Benchmark for CsBi3Se5 (Pnma)

Volume: calculated: optB88-vdW 33.07 Å³/atom; hybrid DFT (HSE06) 33.38 Å³/atom; DFT (PBE) 34.28 Å³/atom; optB86b-vdW 32.47 Å³/atom; SCAN 33.04 Å³/atom; vdW-DF2 36.45 Å³/atom; r2SCAN+rVV10 32.32 Å³/atom; DFT-LDA 30.73 Å³/atom; RPBE 36.37 Å³/atom; HSEsol 31.98 Å³/atom; r2SCAN+D4 32.72 Å³/atom; PBE0 33.41 Å³/atom; DFT (PBEsol) 32.08 Å³/atom; DFT (r2SCAN) 33.35 Å³/atom | measured: 32.86 Å³/atom (293 K, diffraction)